| formula | space group | system | experiment | method | volume per atom [Å^3/atom] |
|---|---|---|---|---|---|
| Cl₂HgO₂Pb₂ | C2/m | - | - | optB86b-vdW | 21.8 |
| CuLiS₄Ta₂ | R-3m | - | - | r2SCAN meta-GGA | 16.7 |
| O₃Sc₂ | P-3m1 | NM calculation | O3Sc2 (Ia-3): volume = 11.80 Å³/atom (diffraction) | HSE06+D3 | 10.7 |
| Ga₅Ge₂Rh₃ | I-43m | - | - | r2SCAN meta-GGA | 16.4 |
| ReSTe | F-43m | - | volume = 21.11 Å³/atom (296 K, diffraction) | r2SCAN meta-GGA | 21.7 |
| kagome CoSn | - | - | - | r2SCAN meta-GGA | 16.7 |
| CaCu₃Si₃Y₂ | Amm2 | - | - | r2SCAN meta-GGA | 19.1 |
| KTh2Si6 | P-3m1 | - | - | DFT (PBE) | 22.8 |
| B₂CaO₆Ti | P-31c | - | - | r2SCAN meta-GGA | 10.5 |
| O₇Sn₂Te | I-42d | - | - | r²SCAN+rVV10 | 11.6 |
| PbRh₂Th₂ | Immm | - | - | r2SCAN meta-GGA | 23.1 |
| Li2CeAs2 | P-3m1 | - | - | r²SCAN+rVV10 | 21.3 |